Q: What does PET-MAD-S 1.6 (machine-learned potential) give for W6SiAs (space group No. 200)?
A: The volume is 15 Å³ per atom.

Task: estimate the PET-OMat-S (machine-learned potential) result for Mg2Hg2Zn3Te7 (space group R3m) (remark: without LO-TO splitting).
Answer: highest zone-center phonon 260 cm⁻¹

Q: What does HISS give for Sc3Ni2Zn (space group P4/mmm) (on the lattice of Sc3Pd2Zn)?
A: The computed band gap is 0.0 eV.

Task: estimate the r2SCAN+D3(BJ)-ATM result for CaMgO2 (space group No. 59).
Answer: volume 11 Å³ per atom

Task: estimate the r2SCAN+D4 result for zircon-type LuPO4 (space group I41/amd).
Answer: volume 11 Å³ per atom
In the lab, it shows a volume of 11.40 Å³/atom (diffraction).

Task: estimate the r2SCAN meta-GGA result for SnGeSeTe (space group No. 160) (ε_biax = -1.5% in the (0001) plane).
Answer: volume 28 Å³ per atom

Task: estimate the DFT (PBEsol) result for IrAg2Cu3 (space group No. 10).
Answer: formation energy 0.2 eV per atom

Q: What does SCAN give for Nb3Sb (space group Pm-3n)?
A: The formation energy is -0.4 eV per atom.

Task: estimate the r2SCAN meta-GGA result for PtCuAl2 (space group Cmme).
Answer: electron-phonon coupling constant λ 0.284 and electrons' mean free path at 300 K 14.59 nm

Task: estimate the PET-OMat-S (machine-learned potential) result for AgCuCdGeSe4 (space group No. 82) (remark: without LO-TO splitting).
Answer: highest zone-center phonon 245 cm⁻¹

Q: What does DFT (PBEsol) give for MoGe (space group P4/nmm)?
A: The elastic constant C13 is 141.7 GPa, the elastic constant C33 is 296.8 GPa, the elastic constant C44 is 166.4 GPa, the Poisson's ratio (Hill average) is 0.235, the longitudinal speed of sound in a polycrystal is 6.324 km/s and the transverse speed of sound in a polycrystal is 3.724 km/s.

Task: estimate the r2SCAN meta-GGA result for Sn2Si2CGe3 (space group No. 25).
Answer: formation energy 0.4 eV per atom

Task: estimate the DFT (PBEsol) result for Ba3Ti2S6 (space group No. 139) (ε_biax = +1% in the (001) plane).
Answer: volume 25 Å³ per atom

Task: estimate the HSE06 hybrid DFT result for NaLiZrSe3 (space group No. 12) (biaxially strained by +1.6% in the (001) plane, cell otherwise fixed).
Answer: mean distance to the nearest neighbour 2.752 Å, shortest distance from Se to its first shell of neighbours 2.700 Å and longest distance from Se to its first shell of neighbours 3.008 Å

Q: What does SG4 give for TaWTi (space group No. 38) (lattice fixed to that of TaWMo)?
A: The density of states within about 0.2 eV of the Fermi level is 1.141 states/eV per atom.

Task: estimate the r2SCAN meta-GGA result for CsK2BiF6 (space group R3) (at 6 GPa).
Answer: volume 18 Å³ per atom

Task: estimate the SG4 result for Ca3SeC3 (space group No. 187) (-2.25% axial strain along [0001] at fixed cross-section).
Answer: energy relative to the unstrained cell 4.028 meV/atom and uniaxial stress, positive in tension -2.995 GPa

Q: What does SevenNet-l3i5 (machine-learned potential) give for InAl2 (space group C2/m) (remark: without LO-TO splitting)?
A: The highest zone-center phonon is 209 cm⁻¹.

Q: What does rVV10 give for YZrSnC (space group No. 186)?
A: The volume is 20 Å³ per atom.

Q: What does SevenNet-l3i5 (machine-learned potential) give for MgZn4SSe4 (space group No. 119) (uniaxial [001] strain of +2%) (remark: without LO-TO splitting)?
A: The highest zone-center phonon is 318 cm⁻¹.

Q: What does PET-MAD-S 1.6 (machine-learned potential) give for HfCu3S4 (space group I-42m)?
A: The volume is 19 Å³ per atom.

Task: estimate the HSE06 hybrid DFT result for SrLaIr (space group No. 63) (lattice fixed to that of SrLaCo).
Answer: density of states within about 0.2 eV of the Fermi level 0.562 states/eV per atom

Task: estimate the r2SCAN meta-GGA result for Mg3Te2S (space group No. 9) (ε_biax = -1.5% in the (001) plane).
Answer: lowest optical phonon at the zone centre (negative if imaginary) 45.27 cm⁻¹, mean electronic relative permittivity 4.715 and long-wavelength refractive index (mean over directions) 2.171

Task: estimate the r2SCAN meta-GGA result for Zr4GeSi (space group No. 97) (ε_biax = -4.5% in the (100) plane).
Answer: lowest optical phonon at the zone centre (negative if imaginary) 133.1 cm⁻¹